Computed values

GGA-PBEsol run on chalcopyrite CdGeAs2, (110) surface, 12.6-Å-thick slab finished: theoretical minimum direct band gap = 0.689 eV; vs lab value: bulk CdGeAs2 (I-42d): band gap 0.53 eV
HSE06@PBE run on CdTeMoO6 in P-42_1m, No. 113 finished: theoretical minimum direct band gap = 4.650 eV; vs lab value: band gap 3.59 eV (tetragonal)
GGA-PBEsol run on In2GaAs3 in Imm2, No. 44, (100) surface, 6.4-Å-thick slab finished: theoretical minimum direct band gap = 0.916 eV
GGA-PBEsol run on 4H-SiC in P63mc finished: theoretical minimum direct band gap = 3.333 eV; vs lab value: SiC (cubic, F-43m): smallest direct gap 6.0 eV (300 K)
PBE0@PBE run on Zn3S2Se in P3m1, No. 156 finished: theoretical minimum direct band gap = 3.451 eV
HSE06@PBE run on InAl2N3 in P3m1, No. 156 finished: theoretical minimum direct band gap = 2.186 eV
HSE06@PBE run on Zn2SSe in P63mc, (10-10) surface, 10.3 Å film finished: theoretical minimum direct band gap = 2.576 eV
GGA-PBEsol run on InVC2 in R3m, No. 160, (11-20) surface, 10.2-Å-thick slab finished: theoretical minimum direct band gap = 0.488 eV
HSEsol run on β-BeO finished: theoretical minimum direct band gap = 8.989 eV; vs lab value: BeO (P63mc): band gap 10.6 eV
GGA-PBE run on Ta2O5 in Pmmn, No. 59 finished: theoretical minimum direct band gap = 3.191 eV; vs lab value: Ta2O5 (Amm2): band gap 4.0 eV (powder, diffuse reflectance)
HSE06@PBE run on MgCdZn2S4 in P3m1, No. 156, (11-20) surface, 7.8-Å-thick slab finished: theoretical minimum direct band gap = 3.522 eV
HSE06@PBE run on Be2CdZnTe3Se in Cm, No. 8, (010) surface, 8.2-Å-thick slab finished: theoretical minimum direct band gap = 3.000 eV